First-principles data

Within MACE-MPA-0 (machine-learned potential), Ag substituting for Ni in Fe3Ni (Fm-3m) (1 in 8) is found to have an energy of substitution of 1.62 eV.
Nb substituting for Hf (4-fold site) in Hf2IrAgSn2 (R3m) (1 in 8) was studied in DFT (LDA) (remark: doubtful), where its total spin moment ms of the cell equals 0.317 Bohr magnetons and its highest spin moment of any atom equals 0.150 Bohr magnetons.
The (11-20) surface of ScInN2 (R-3m) (11.5 Å film) was studied in DFT (LDA) (remark: doubtful: it includes the strain energy of another functional's geometry), where its surface energy γ equals 2.44 J m⁻².
Within DFT-r2SCAN, TlGaTe2 (I4/mcm, No. 140) is found to have an isotropic shear modulus μ (Hill approximation) of 13.59 GPa, a Young's modulus (Voigt–Reuss–Hill average) of 34.42 GPa, an elastic stiffness coefficient c11 of 36.01 GPa, an elastic stiffness coefficient c12 of 16.97 GPa, an elastic stiffness coefficient c13 of 13.42 GPa and an elastic stiffness coefficient c33 of 66.49 GPa.
Within MACE-MPA-0 (machine-learned potential), ordered CuTe0.5Se0.5 (P3m1, No. 156) is found to have a ΔEf of -0.09 eV/atom.
A two-dimensional (2D) nanosheet of Hg3AsSe3SI (P6_3mc, No. 186) (2-layer slab) was studied in PBEsol+D3(BJ), where its me* equals 0.24 m0.
A neutral Sn_{Ge} center (site 4 of 5) in ordered Sn0.375Ge0.625 (P3m1, No. 156) (32-site supercell, μ_Sn at the Sn-rich limit) was studied in DFT-PBE, where its defect formation enthalpy ΔHf equals -0.02 eV.
Within DFT-PBEsol, the MoB4 (110) surface (Immm, No. 71) (10.1 Å thick layer) is found to have a mean nearest-neighbour distance of 1.830 Å, a film thickness (nucleus to nucleus) of 8.166 Å and a separation of the closest pair of atoms of 1.675 Å.
Within DFT-PBE, MnFeCo2 (Immm, No. 71) is found to have a unit cell dimension a of 2.836 Å, a lattice parameter b of 4.073 Å, a unit-cell edge length c of 8.051 Å, a ρ_calc of 8.164 g cm⁻³, a mean nearest-neighbour distance of 2.450 Å and a separation of the closest pair of atoms of 2.439 Å.
Within DFT-PBE, a neutral N_{i} center in Ti2HfCN2 (P-3m1, No. 164) (24 atoms per supercell) is found to have a density of states within about 0.4 eV of the Fermi energy of 0.263 states/eV per atom.
Within WC, a two-dimensional (2D) nanosheet of CdMnBrCl3 is found to have a calculated bandgap of 2.03 eV.
Within WC, ordered AlAs0.2P0.4Sb0.4 (P1, No. 1) (remark: doubtful) is found to have a me* of 0.32 m0.
the ordered Na0.5Li0.5AlSe2 (010) surface (C222_1, No. 20) (9.6 Å thick layer) was studied in DFT-PBEsol, where its surface energy γ equals 0.94 J m⁻².
A neutral Pt vacancy (11-fold site) in Ti3Pt2Pd3Si8 (Pm) (32-atom cell) was studied in DFT-r2SCAN, where its density of states within about 0.4 eV of the Fermi energy equals 0.472 states/eV per atom.
Within DFT-PBE, the CrB-type NiB (001) surface (8.9 Å thick layer) is found to have a workfunction of 5.15 eV.
Within DFT-PBEsol, the Ti2BC (100) surface (P2_1/m, No. 11) (8.7 Å thick layer) is found to have a workfunction of 3.20 eV.
the In2BAs3 (100) surface (Imm2, No. 44) (5.9 Å thick layer) was studied in DFT-PBEsol, where its EA equals 4.57 eV.
SrPd2As2 (I4/mmm, No. 139) was studied in PET-MAD-S 1.6 (machine-learned potential), where its ΔEf equals -0.84 eV/atom.
Within DFT-PBEsol, As substituting for Si in Ge4Si (C2/m) (16.7% As) is found to have a calculated highest occupied to lowest unoccupied eigenvalue gap of 0.000 eV.
Within PBE+U, the (001) face of rutile (TiO2) (5.9 Å thick layer) is found to have a valence band maximum below the vacuum level of 6.77 eV. When it is measured, the ionisation energy is 7.57 eV (single crystal, (001) face, UPS work function plus XPS valence-band edge).
orthorhombic FeB4 was studied in DFT (LDA), where its volume equals 6.9 Å³ per atom. When FeB4 (Pnnm) is measured, the volume is 7.28 Å³/atom (diffraction).
Within rev-vdW-DF2, HfSnZr2S8 (P2/m, No. 10) is found to have a volume of 22.5 Å³ per atom.
A (0001)-oriented film of Ag (thickness ≈ 14 Å, Ti substituted for the outermost Ag) was studied in vdW-DF-C09, where its workfunction equals 3.93 eV.
Within DFT-PBEsol, a sheet of Sn4S5Te3 (remark: doubtful: the k-mesh, or the interpolation on it, may be too coarse) is found to have a workfunction of 5.15 eV.